First-principles data

With SevenNet-0 (machine-learned potential), we obtain for Cd7HgSeTe7 (Pmm2) a V/N of 35.7 Å³/atom.

Calculations on SnCd$_2$Ag$_4$GeS$_8$ (Pm) (at p = 3 GPa) with r2SCAN yield a V/N of 22.7 Å³/atom.

Calculations on Ta$_3$Hf$_3$Si$_4$ (Amm2) (+1% uniaxial deformation along [100]) with r2SCAN yield a V/N of 16.7 Å³/atom.

With PBEsol, we obtain for Sn5Ge10Pb (P3m1) (+1% biaxial strain in the (0001) plane) a V/N of 27.9 Å³/atom.

With PET-OMat-S (machine-learned potential), we obtain for InAuSr (Pnma) (ε$_{biax}$ = +2.25% in the (001) plane) a V/N of 27.4 Å³/atom.

Calculations on Au$_4$In$_2$SbP (I4/mmm) with r2SCAN yield a V/N of 21.6 Å³/atom.

Calculations on BiAs$_5$Se$_6$Te$_3$ (P3m1) with MACE-MPA-0+D3(BJ) (machine-learned potential) yield a V/N of 25.0 Å³/atom.

Calculations on Nb$_3$TiB$_4$ (Pmm2) with HSE06 yield a V/N of 11.1 Å³/atom.

Calculations on SnBa$_2$GeO$_6$ (P4/mmm) with SevenNet-l3i5 (machine-learned potential) yield a V/N of 13.7 Å³/atom.

With PBEsol, we obtain for HgMgBa$_2$O$_4$ (P2/m) a V/N of 22.7 Å³/atom.

With r2SCAN+SOC, we obtain for L10 CuAu (P4/mmm) a V/N of 14.4 Å³/atom. In the lab, it shows a volume of 14.39 Å³/atom (diffraction).

With PBEsol, we obtain for CuAu-ordered GaInP$_2$ (ε$_{biax}$ = -2.4% in the (001) plane) a V/N of 22.1 Å³/atom.